Q: What does DD-r²SCANH with spin-orbit coupling give for trigonal Li2ZrF6 (space group P-31m)?
A: The calculated bandgap energy is 12.65 eV.

Q: What does vdW-DF-cx give for rhombohedral As2S3 (space group R3c)?
A: The calculated bandgap energy is 1.21 eV.
Experiment gives As2S3 (amorphous, glass) a band gap of 2.4 eV (approximate value).

Q: What does r²SCAN give for CsCr5Te3Se5 (space group Cm)?
A: The calculated bandgap energy is 0.00 eV.

Task: estimate the HSE result for CsRbSn2I6 (space group Fm-3m).
Answer: calculated bandgap energy 0.48 eV
Measurements on Cs0.5Rb0.5SnI3 (alloy, Pnma) find a band gap of 1.5 eV (film, photoluminescence peak).

Task: estimate the HSE result for NaLi2NbO4 (space group Pnma).
Answer: calculated bandgap energy 6.34 eV

Q: What does DD-RSH-CAM with spin-orbit coupling give for cubic Cs2TlBiF6 (space group Fm-3m)?
A: The calculated bandgap energy is 4.40 eV.

Q: What does HSE give for rhombohedral CsTl4Br3Cl2 (space group R-3m)?
A: The calculated bandgap energy is 3.24 eV.

Task: estimate the r²SCAN result for rhombohedral Sm8Ag31In9 (space group R3m) (remark: 4f levels left out).
Answer: calculated bandgap energy 0.00 eV